PET-OMat-S (machine-learned potential) gives Ti2SiGe (P-6m2) a bulk modulus of 99 GPa.
r2SCAN gives pyrite-type NiAs2 (Pa-3, #205) a bulk modulus of 127 GPa.
PET-MAD-S 1.6 (machine-learned potential) predicts that ordered MgSe0.5S0.5 (Cm, #8) has a bulk modulus of 52 GPa.
PET-OMat-S (machine-learned potential) gives Ni3P2Cl2 (C2/m, #12) a bulk modulus of 85 GPa.
GFN1-xTB (tight binding) predicts that ordered AlP0.125As0.875 (Cm, #8) has a bulk modulus of 68 GPa.
MACE-MPA-0+D3(BJ) (machine-learned potential) gives ordered BaNCSI0.5Cl0.5 (Pm, #6) a bulk modulus of 30 GPa.
r2SCAN gives rock-salt NbC (Fm-3m) a bulk modulus of 312 GPa. When it is measured, the bulk modulus is 281 GPa (powder, synchrotron X-ray diffraction in a diamond anvil cell to 38 GPa).
PET-OMat-S+D3(BJ) (machine-learned potential) predicts that BiSbSTe2 (C2/m) has a bulk modulus of 36 GPa.
MACE-MPA-0 (machine-learned potential) gives ordered In0.8Al0.2P0.8Sb0.2 (I-4, #82) a bulk modulus of 68 GPa.
PBEsol predicts that SrPbNb2O6 (strontium lead niobium oxide) (Fm-3m, #225) has a bulk modulus of 193 GPa.
PET-OMat-S (machine-learned potential) predicts that Ti8CN3 (Cmmm, #65) has a bulk modulus of 194 GPa.
PBE+D3(BJ) gives Sn2ZnO3 (P21/m) a bulk modulus of 31 GPa.
MACE-MPA-0 (machine-learned potential) predicts that Mg3SeO6 (R-3, #148) has a bulk modulus of 133 GPa.
PBE gives Sc3Al2N5 (C2/m) a bulk modulus of 209 GPa.
MACE-MPA-0+D3(BJ) (machine-learned potential) predicts that ordered Mg0.5Cd0.5GeP2 (I-4, #82) has a bulk modulus of 80 GPa.
PET-OMat-S (machine-learned potential) gives the Ni-Fe-Pd-Co compound Ni3FePd5Co3 (P31m, #157) a bulk modulus of 151 GPa.